{"compound": "B₃Al₂P₄As", "space_group": "R3m", "method": "AM05", "calculated band gap [eV]": 0.00}
{"compound": "Lu₂CuO₄", "space_group": "Cmce", "method": "DFT-HSE06", "calculated band gap [eV]": 0.00}
{"compound": "Ge₂Si", "space_group": "I4₁/amd", "system": "(110)-plane biaxial strain: +1%", "method": "DFT-PBEsol", "calculated band gap [eV]": 0.29}
{"compound": "Ta₂Rh", "space_group": "I4/mcm", "system": "constrained to the Ta₂Co lattice", "method": "HSEsol", "calculated band gap [eV]": 0.00}
{"compound": "Sr2ZnAl3", "space_group": "Cm", "method": "DFT-HSE06", "calculated band gap [eV]": 0.00}
{"compound": "TaAgPtZn", "space_group": "I-4m2", "method": "DFT-r2SCAN", "calculated band gap [eV]": 0.00}
{"compound": "double perovskite Ba₂ScSbO₆", "measured": "band gap 4.2 eV (powder, diffuse reflectance)", "method": "GW (G0W0@r²SCAN)", "calculated band gap [eV]": 5.89}
{"compound": "chalcopyrite AgAlSe2", "space_group": "I-42d", "system": "+1% uniaxial strain along [100]", "measured": "unstrained AgAlSe2 (chalcopyrite, I-42d): band gap 2.55 eV", "method": "DFT-HSE06", "calculated band gap [eV]": 2.31}
{"compound": "PbSiO₄", "space_group": "P222₁", "method": "r²SCAN+rVV10", "remark": "doubtful: it relaxed to a cell whose proportions differ from the given one's by over 8%", "calculated band gap [eV]": 1.82}
{"compound": "TaNb₃C₃", "space_group": "R3m", "method": "optB86b-vdW", "calculated band gap [eV]": 0.00}
{"compound": "MgCdSi₂As₄", "space_group": "I-4", "method": "DFT-r2SCAN", "calculated band gap [eV]": 1.58}
{"compound": "Ta₄Ti₃", "space_group": "P6/mmm", "method": "rVV10", "calculated band gap [eV]": 0.00}
{"compound": "SrSnN₂", "space_group": "I-42d", "method": "DFT-HSE06", "calculated band gap [eV]": 2.18}
{"compound": "ZrPt₂S₂Te₄", "space_group": "P3m1", "system": "(0001)-plane biaxial strain: +0.75%", "method": "DFT-HSE06", "calculated band gap [eV]": 0.00}
{"compound": "KRhTe2", "space_group": "R-3m", "method": "SCAN", "calculated band gap [eV]": 0.61}
{"compound": "Al3NAs2", "space_group": "I-4m2", "system": "at 16 GPa", "method": "DFT-HSE06", "calculated band gap [eV]": 1.53}